Computed values

* fluorite CaF2, uniaxially strained by +3% along [001]: GW (G0W0@PBE) theoretical band gap 10.49 eV; vs measured: unstrained CaF2 (Fm-3m): band gap = 12.6 eV
* VS2, sheet: PBE magnetic moment per atom 0.32 Bohr magnetons per atom
* ordered Si0.5Ge0.5 (space group I-4m2): PBEsol atomic volume 16.6 Å3/atom
* ordered HgSe0.8Te0.2 (space group I-4m2): MACE-MPA-0 (machine-learned potential) atomic volume 32.3 Å3/atom
* AlInO3 (space group R3m): GW (G0W0@PBE) theoretical minimum direct band gap 4.172 eV
* SnMgGe2O4 (space group I4mm): LDA theoretical band gap 0.91 eV
* ordered SrAgSi0.5Ge0.5 (space group Pmm2): PBE DOS within ~0.2 eV of E_F 0.374 states/eV per atom
* SnTiSSe3, isolated sheet: LDA (remark: doubtful) vacuum work function 5.84 eV
* ordered NaTa0.5Nb0.5O3 (space group P4/mmm), (001) in-plane biaxial strain of -3%: PBEsol atomic volume 11.7 Å3/atom
* ordered In0.5Al0.5As0.25Sb0.75 (space group Imm2), at 1 gigapascals: PBE atomic volume 25.1 Å3/atom
* MoNb3S7Se (space group P3m1), (0001) in-plane biaxial strain of +1.5%: PBE+D3(BJ) (remark: doubtful) DOS within ~0.4 eV of E_F 0.542 states/eV per atom
* RuPbS4 (space group Cmmm): r²SCAN DOS within ~0.4 eV of E_F 0.676 states/eV per atom, maximum spin magnetic moment on a single atom 1.123 μB
* hcp Hf (space group P63/mmc), at 4.5 GPa: PBEsol a-axis lattice constant 3.115 Å, c 4.942 Å, volumetric mass density 14.28 g cm⁻³, mean nearest-neighbour distance 3.056 Å, shortest Hf–neighbor distance in the first coordination shell 3.056 Å, d_max from Hf to its first coordination shell 3.115 Å; vs measured: Hf (hcp, P63/mmc) at ambient pressure: a = 3.2, c = 5.06 Å (293 K), density = 13.31 g/cm³
* ordered Sn0.5Ge0.5S0.5Se0.5 (space group Pm), (001) in-plane biaxial strain of +3%: HSE06@PBE theoretical minimum direct band gap 1.490 eV
* ordered Mg0.25Cd0.75S0.5Se0.5 (space group Amm2): PBEsol atomic volume 25.7 Å3/atom
* Zr2Hf2C3N (space group R-3m), (0001) in-plane biaxial strain of +1%: vdW-DF-C09 theoretical band gap 0.00 eV
* LuLaO3 (space group Pnma), uniaxially strained by -3% along [010]: PBE atomic volume 14.5 Å3/atom
* Tl3Lu (space group Pm-3m): MACE-MPA-0 (machine-learned potential) longitudinal wave velocity of the polycrystalline aggregate 2.438 km s⁻¹, aggregate shear-wave velocity V_S 1.165 km s⁻¹, elastic Debye temperature θ_D 130.9 K
* NbAgLi2O4 (space group P-6m2): PBEsol formation energy -1.65 eV per atom
* AlGaInP3 (space group Imm2): PBE volumetric mass density 3.730 g cm⁻³, mean nearest-neighbour distance 2.422 Å, a-axis lattice constant 3.990 Å, b 3.996 Å, c 17.00 Å, minimum Ga–neighbor distance d_min 2.401 Å
* TiTa (space group Cmmm): PBE total density of states (TDOS) at E_F 1.832 states/eV per atom, mean carrier speed at the Fermi energy 3.508 10⁵ m/s
* VTe (space group Cmcm): PBEsol maximum spin magnetic moment on a single atom 1.944 μB
* rutile FeF2, (001) in-plane biaxial strain of +2%: rSCAN maximum spin magnetic moment on a single atom 3.437 μB; vs measured: unstrained FeF2 (rutile, P42/mnm): ordered moment = 4.05 μB (powder, for Fe, neutron diffraction)
* MoVP2I2 (space group P-6m2), at 0.5 GPa: LDA DOS within ~0.2 eV of E_F 1.066 states/eV per atom, degree of spin polarisation around E_F 42.11 %, maximum spin magnetic moment on a single atom 1.236 μB
* Ga2IrLi (space group Fm-3m): r²SCAN DOS within ~0.2 eV of E_F 0.358 states/eV per atom, mean carrier speed at the Fermi energy 8.753 10⁵ m/s, G_H 43.78 GPa, VRH Young's modulus 119.1 GPa, elastic modulus C11 160.0 GPa, elastic modulus C12 133.4 GPa
* ZrNbB4 (space group P6/mmm), on the lattice of TiNbB4: r²SCAN K_0 382 GPa
* Zn2SeTe (space group P3m1): PBEsol electron effective mass m* 0.08 m₀
* Ti2CS2 (space group I4/mmm), at 4 gigapascals: LDA theoretical band gap 0.00 eV
* TaSiCSn (space group Pmm2), at 5 GPa: PBE atomic volume 16.4 Å3/atom
* CuAu-ordered GaP0.5As0.5: GFN1-xTB (tight binding) (remark: without LO-TO splitting) maximum zone-center phonon frequency (no LO-TO splitting) 297 cm-1
* ordered Cd0.5Zn0.5P2 (space group F222): PET-OMat-S (machine-learned potential) atomic volume 21.0 Å3/atom
* GaFe3Mn3Si (space group R3m), uniaxially strained by +1% along [0001]: MACE-MPA-0 (machine-learned potential) atomic volume 11.8 Å3/atom